Simulation summary

| Compound | Space group | Case | Functional | Remark | ω_max(Γ) [cm-1] | measured |
|---|---|---|---|---|---|---|
| rhombohedral KNbO₃ | - | (112̄0) plane strained biaxially by +2% | PBEsol | without LO-TO splitting | 589 | unstrained KNbO3 (R3m): highest zone-centre phonon = 600 cm⁻¹ (A1(TO) frequency) |
| scheelite LuVO₄ | - | - | r2SCAN | without LO-TO splitting | 843 | highest zone-centre phonon = 830 cm⁻¹ (Raman) |
| Co₇Al₂ | P3̄m1 | - | PBEsol | without LO-TO splitting | 368 | - |
| Ti₅Pt₃ | P4̄m2 | - | PET-MAD-S 1.6 (machine-learned potential) | without LO-TO splitting | 316 | - |
| Cu3ZnGa2 | P4/mmm | - | HSE06 | without LO-TO splitting | 186 | - |
| Al₃NP₂ | Imm2 | - | PBEsol | without LO-TO splitting | 655 | - |
| Ba₂Sc₂O₅ | P4/mmm | at a pressure of 6 GPa | rigid-ion Morse (force field) | without LO-TO splitting | 908 | - |
| ordered In₀.₂Ga₀.₈P₀.₄As₀.₆ | R3m | at a pressure of 2 GPa | r2SCAN | without LO-TO splitting | 385 | - |
| BaBeAsH | P3m1 | - | PBEsol | without LO-TO splitting | 1480 | - |
| YCuZn4 | R3m | - | HSE06 | without LO-TO splitting | 241 | - |
| NbAgCu₄ | F4̄3m | in the unit cell of NbRuCu₄ | PBEsol | without LO-TO splitting | 401 | - |
| PbSi₄C | Imm2 | uniaxial strain ∥ [010]: -3.6% | r2SCAN | doubtful: the k-mesh, or the interpolation on it, may be too coarse; without LO-TO splitting | 614 | - |
| HfPtCuIn | F4̄3m | - | PET-OMat-S (machine-learned potential) | without LO-TO splitting | 148 | - |
| NbZrAg | I4mm | - | PBEsol | without LO-TO splitting | 198 | - |
| TiP₂O₆F₂ | P3̄m1 | (0001) plane strained biaxially by +1.5% | SevenNet-l3i5+D3(BJ) (machine-learned potential) | without LO-TO splitting | 1102 | - |
| ordered ZnSe₀.₆S₀.₂Te₀.₂ | Cm | (001) plane strained biaxially by +1% | PBEsol | without LO-TO splitting | 303 | - |